| Crystal | Space group | System | experiment | Functional | Remark | Cell volume per atom [Å³/atom] |
|---|---|---|---|---|---|---|
| ZrNbNi2 | Pm | - | - | PET-OMAD-S (machine-learned potential) | - | 15.1 |
| K2MoCl3Br3 | R3m | - | - | DFT (PBE) | - | 30.8 |
| InAl2BN4 | P3m1 | - | - | DFT (PBE) | - | 10.8 |
| MoRu11 | R32 | +0.5% uniaxial strain along [1-100] | - | DFT (PBE) | - | 13.9 |
| Mo6RuNi | Pm-3 | -4.5% uniaxial strain along [001] | - | PET-OMat-S (machine-learned potential) | - | 14.6 |
| alpha-tungsten silicide | - | +2.4% uniaxial strain along [110] | unstrained WSi2 (I4/mmm): volume = 13.48 Å³/atom (diffraction) | revPBE | - | 14.1 |
| ordered HgSe0.5Te0.5 | P-4m2 | - | - | DFT (PBEsol) | - | 31.7 |
| TiMoN2 | P63/mmc | at 12 GPa | - | r2SCAN meta-GGA | - | 9.5 |
| L12 TaRh3 | Pm-3m | - | volume = 14.38 Å³/atom (diffraction) | MACE-MPA-0 (machine-learned potential) | - | 14.9 |
| titanium monosilicide | Cmmm | - | - | DFT-LDA | - | 13.8 |
| GaB4As5 | Imm2 | at 0.5 GPa | - | GFN1-xTB (tight binding) | - | 14.8 |
| InB2N3 | P63/mmc | - | - | rev-vdW-DF2 | - | 12.3 |
| Ga5AlN5P | P3m1 | at 4 GPa | - | DFT (PBEsol) | - | 12.1 |
| ordered Ge0.8Sn0.2 | I-4m2 | - | - | GFN1-xTB (tight binding) | - | 25.8 |
| HfCo2 | Fd-3m | at 3 GPa | HfCo2 (Fd-3m) at ambient pressure: volume = 13.68 Å³/atom (diffraction) | DFT-LDA | - | 12.4 |
| Al5InN6 | P31m | - | - | DFT (PBEsol) | - | 11.2 |
| manganous oxide | P42/mmc | - | MnO (Fm-3m): volume = 11.02 Å³/atom (diffraction) | DFT (PBE) | not the ground state | 11.6 |
| Ni2CuSn | F-43m | at 6 GPa | Ni2CuSn (Fm-3m) at ambient pressure: volume = 13.05 Å³/atom (diffraction) | DFT (PBE) | - | 13.0 |
| MnCo | P-6m2 | - | - | r2SCAN meta-GGA | - | 10.1 |
| Co2Ni3Si10 | R-3m | - | - | DFT (PBEsol) | - | 12.7 |
| BaAl2SnO6 | P4/mmm | at 8 GPa | - | rigid-ion Morse (force field) | - | 10.3 |
| K3NbO8 | I-42m | +1.2% biaxial strain in the (100) plane | - | MACE-MPA-0 (machine-learned potential) | - | 16.6 |
| LiH | Fm-3m | +1.5% uniaxial strain along [110] | unstrained LiH (Fm-3m): volume = 8.45 Å³/atom (diffraction) | r2SCAN meta-GGA | - | 8.1 |
| ordered HgSe0.2Te0.8 | I-4 | - | - | Stillinger-Weber (force field) | - | 32.5 |
| TaNb4CrN6 | P3m1 | +0.8% uniaxial strain along [11-20] | - | DFT (PBEsol) | - | 10.3 |
| titanium orthosilicate | Cmmm | +0.8% uniaxial strain along [100] | - | MACE-MPA-0 (machine-learned potential) | - | 9.3 |
| Ti2CuAl | P3m1 | - | - | DFT (PBE) | - | 15.7 |
| jadeite (NaAlSi2O6) | - | -0.75% biaxial strain in the (001) plane | unstrained NaAlSi2O6 (C2/c): volume = 10.04 Å³/atom (222 K, diffraction) | PET-OMat-S+D3(BJ) (machine-learned potential) | - | 10.1 |
| Ti3Mo3Si4 | Amm2 | - | - | DFT (PBEsol) | - | 14.3 |
| In2AlSb3 | P3m1 | - | - | PBE+D4 | - | 32.9 |
| MnNi6Al | P4/mmm | - | - | PET-OMat-S (machine-learned potential) | - | 11.2 |
| ZrTi5N6 | C2/m | -1% biaxial strain in the (001) plane | - | SevenNet-l3i5 (machine-learned potential) | - | 9.9 |